LiH3O2 (space group C2/m), +0.75% biaxial strain in the (001) plane by r2SCAN+D3(BJ) -> energy relative to the unstrained cell -0.100 meV/atom, mean in-plane stress, positive in tension 0.367 GPa
CrV2WN4 (space group #187), -3% uniaxial strain along [0001] by GGA-PBEsol -> density of states within about 0.2 eV of the Fermi level 0.503 states/eV per atom, energy relative to the unstrained cell 20.91 meV/atom, uniaxial stress, positive in tension -25.55 GPa
CaCoPtSi2 (space group #119) by SevenNet-0 (machine-learned potential) -> shear modulus (Hill average) 38.19 GPa, Young's modulus (Hill average) 103.6 GPa, elastic constant C11 169.1 GPa, elastic constant C12 83.35 GPa, elastic constant C13 99.10 GPa, elastic constant C33 178.6 GPa
SnGeSSe (space group #6), +2.25% shear strain between [100] and [001] by r2SCAN+rVV10 -> mean distance to the nearest neighbour 2.565 Å, shortest distance from Se to its first shell of neighbours 2.557 Å, longest distance from Se to its first shell of neighbours 3.471 Å
L10 NiFe, +1.5% uniaxial strain along [110] by r²SCAN -> volume 11 Å³/atom; vs experimental value: unstrained NiFe (P4/mmm): volume = 11.49 Å³/atom (diffraction)
MoPd (space group #51), +1.5% biaxial strain in the (100) plane by OFR2 -> density of states within about 0.2 eV of the Fermi level 0.828 states/eV per atom, mean Fermi velocity 3.545 10⁵ m/s
CsKGe2Sb2 (space group #156) by PET-OMat-S (machine-learned potential) -> lowest optical phonon at the zone centre (negative if imaginary) 33.00 cm⁻¹
Co2Cu (space group P2/m) by r²SCAN -> density of states within about 0.2 eV of the Fermi level 0.666 states/eV per atom, spin polarisation near the Fermi level -61.59 %, largest spin moment on one atom 1.895 μB
Mg6MnAs2 (space group P-62m) by HSE12s -> net moment 0.5 μB/atom
BaLaMnO4 (space group I4mm) by PET-OMat-S (machine-learned potential) -> volume 15 Å³/atom
Ga4AlBP4Sb2 (space group #8), on the lattice of Ga4AlBAs4Sb2 by HSE -> theoretical smallest direct gap 1.187 eV, hole mass (harmonic mean over directions) 0.178 m_e
TiW4Si3C8 (space group #156) by MS-B86bl -> density of states within about 0.4 eV of the Fermi level 0.435 states/eV per atom
Sr3In2O6 (space group #139), -0.75% biaxial strain in the (001) plane by HLE16 -> mean electron mass 0.40 m_e
CH3Cl3Sn (space group #62), +3.6% shear strain between [001] and [010] by HSE06+D3(BJ) -> theoretical band gap 5.1 eV
Al4TeSeS2 (space group #1) by rev-vdW-DF2 -> volume 25 Å³/atom
C20H8Cl4N2 (space group #14), at 3 GPa by r2SCAN+D3(BJ) -> volume 10 Å³/atom; vs experimental value: C20H8Cl4N2 (P21/c) at ambient pressure: volume = 11.88 Å³/atom (150 K, diffraction)